SCAN+rVV10 run on Ca3Al4Zn2 [P-62m] finished: cell volume per atom = 21.4 A^3/atom
PBEsol run on Na2GeBr4 [Cmmm] finished: cell volume per atom = 29.2 A^3/atom
MACE-MPA-0 (machine-learned potential) run on yttrium pyrogermanate [P21/m] finished: cell volume per atom = 14.3 A^3/atom [experiment: Y2Ge2O7 (P41212): volume = 13.02 Å³/atom (diffraction)]
r²SCAN run on CoTe5 [P2/m] (remark: doubtful) finished: cell volume per atom = 30.0 A^3/atom